First-principles data

DFT (PBEsol) gives Sr2Ag2NiO2Se2 (I4/mmm) a volume per atom of 17 Å³/atom.
DD-r²SCANH gives CH7N7O4 (Pc) a calculated band gap Eg of 6.1 eV.
DFT (PBEsol) predicts that Ag (R-3m) has an average DOS within approximately ±0.2 eV of the Fermi level of 0.271 states/eV per atom and a ⟨vF⟩ of 13.35 10⁵ m/s.
r²SCAN+rVV10 predicts that 1T-TaTe2 (P-3m1) has a volume per atom of 28 Å³/atom. In experiments on TaTe2 (C2/m), the volume is 26.32 Å³/atom (diffraction).
vdW-DF-C09 predicts that Na2H16SO12 (P-1) (+1.5% (001) biaxial strain) has an electron effective mass of 0.53 m_0.
optPBE-vdW predicts that Cr3Pt2Pd5 (P4/mmm) has an average DOS within approximately ±0.2 eV of the Fermi level of 1.096 states/eV per atom, a spin polarization near EF of 6.32 % and a max. atomic spin moment ms of 0.678 μB.
HSE06+D3 predicts that CHN5O3 (Cc) (-0.8% strain applied along the [001] axis) has a volume per atom of 11 Å³/atom. In the lab, unstrained CHN5O3 (Cc) shows a volume of 11.22 Å³/atom (173 K, diffraction).
DFT (PBEsol) predicts that CrNiSi (Pnma) (spin-parallel state) has an a of 5.673 Å, a unit-cell parameter b of 3.580 Å, a c-axis length of 6.814 Å, a mass density of 6.661 g/cc and an avg. NN distance rNN of 2.306 Å. In the lab, CrNiSi (Pnma) shows a = 5.667, b = 3.613, c = 6.887 Å (powder, Guinier X-ray diffraction, on the paper's own axes).